Simulation summary

formula; space group; case; functional; remark; result; measured
GeNZr3; Cmcm; -; HSE06 hybrid DFT; -; elastic Debye temperature 490.0 K; -
CoCu4Nb; F-43m; (001) in-plane biaxial strain of -3%; SevenNet-l3i5 (machine-learned potential); -; volume 12.4 Å³ per atom; -
Ni6PbZn; P-6m2; -; GGA-PBEsol; -; "density of states within about 0.2 eV of the Fermi level 1.146 states/eV per atom; spin polarisation near the Fermi level -37.50 %; largest spin moment on one atom 0.176 μB"; -
AsCaRh; P213; at 2 GPa; DFT-LDA; -; density of states within about 0.4 eV of the Fermi level 0.336 states/eV per atom; -
CuINi2O6; R3; -; r2SCAN meta-GGA; doubtful; lowest optical phonon at the zone centre (negative if imaginary) 102.1 cm⁻¹; -
PdV4; Fmmm; at 4 GPa; r2SCAN+SOC; -; density of states within about 0.2 eV of the Fermi level 1.161 states/eV per atom; -
C4H4GaI3N2; P-1; -3.6% biaxial strain in the (010) plane, other dimensions held; HSE06+D3(BJ); doubtful; hole mass (harmonic mean over directions) 1.496 m_e; -
N4PdPtY4; Cmmm; in the unit cell of La4PdPtN4; GGA-PBEsol; -; density of states within about 0.2 eV of the Fermi level 0.100 states/eV per atom; -
BaAuCu2; R-3m; -; HISS; -; calculated band gap 0.00 eV; -
TlInS; C2/m; -; OFR2; -; density of states within about 0.2 eV of the Fermi level 0.128 states/eV per atom; -
Ba2LaO6Ta; R-3; (11-20) in-plane biaxial strain of -1.5%; r2SCAN meta-GGA; doubtful: the cells may differ in a second way, such as a distortion that only some of them made, so their differences needn't come from the stated change; "hole mass (harmonic mean over directions) 1.523 m_e; energy relative to the unstrained cell 4.102 meV/atom; mean in-plane stress, positive in tension -2.874 GPa"; -
SrCo2O3; Cmmm; +3.38% shear strain between [001] and [010]; PET-OMat-S (machine-learned potential); -; "energy relative to the unstrained cell 1.846 meV/atom; shear stress 0.988 GPa"; -
Mg3Cd3Se4Te2; P3m1; -; DFT-LDA; -; calculated band gap 0.51 eV; -
InAlSe2; C2/c; -; SevenNet-l3i5 (machine-learned potential); doubtful: it relaxed to a cell whose proportions differ from the given one's by over 8%; energy of formation -0.70 eV per atom; -
Ir2NiSi2; P-3m1; -; GGA-PBEsol; -; bulk modulus 232 GPa; -
Mg3S2Te; Immm; -; r2SCAN-L; doubtful; mean electron mass 0.33 electron masses; -
epsilon-Ag3Sn; Pmmn; (100) in-plane biaxial strain of -1%; r2SCAN meta-GGA; -; "lattice constant a 4.874 Å; lattice constant b 5.984 Å; lattice constant c 5.120 Å; density 9.839 g/cm³; mean distance to the nearest neighbour 2.928 Å; shortest distance from Sn to its first shell of neighbours 2.937 Å"; "Ag3Sn (Pmmn): a = 4.78, b = 5.968, c = 5.184 Å (diffraction, on the paper's own axes); unstrained Ag3Sn (Cu3Ti type (oP8), Pmmn): density 9.93 g/cm³"
LaPt2Ni; P4/mmm; -; GGA-PBEsol; -; volume 17.1 Å³ per atom; -
AsF3; Ama2; -; rev-vdW-DF2; -; calculated smallest direct gap 5.419 eV; -
BiCs2S4Y; P2/m; -; r2SCAN meta-GGA; -; calculated band gap 2.29 eV; -
ReNiSn; F-43m; -; rMS-RPBEl; -; net moment 0.83 μB per atom; -
AsS2; C2/m; uniaxially strained by +2% along [010]; vdW-DF-C09; -; hole mass (harmonic mean over directions) 0.383 m_e; -
CaClI; C2/m; -; PBEsol+D3(BJ); doubtful; mean electron mass 0.70 electron masses; -
Fe5InS8; C2/m; -; GGA-PBEsol; -; mean distance from the Fe site to its 6 nearest neighbours 2.253 Å; -
HgMgSe3Zn; P63mc; at 6 GPa; HSE06 hybrid DFT; doubtful: two programs disagree under PBEsol; lattice constant c 20.07 Å; -
O6V2Zr; Cm; all spins aligned parallel; r2SCAN-L; -; net moment 0.22 μB per atom; -
AgPt4Sb3Sr2; P-4m2; uniaxially strained by -4.5% along [001]; r2SCAN meta-GGA; -; "density of states within about 0.2 eV of the Fermi level 0.362 states/eV per atom; uniaxial stress, positive in tension -3.234 GPa"; -
ordered Mg0.25Cd0.75Se0.25Te0.75; P3m1; (0001) in-plane biaxial strain of -3.6%; SCAN; -; calculated smallest direct gap 0.786 eV; -
CoCu2IrNi2; C2/m; -; GGA-PBEsol; -; mean distance from the Ni site to its 12 nearest neighbours 2.520 Å; -
Pb3Se4Te2Zn3; P3m1; -; GGA-PBEsol; -; volume 31.4 Å³ per atom; -
MoNb; Cmmm; -; vdW-DF-cx; -; calculated band gap 0.00 eV; -
Ba2O3Sr; C2/m; ordered C2/m structure; HSE06 hybrid DFT; -; "density 5.739 g/cm³; mean distance to the nearest neighbour 2.653 Å; lattice constant a 6.624 Å; lattice constant b 11.47 Å; lattice constant c 6.627 Å; β of the conventional cell 109.4 °"; -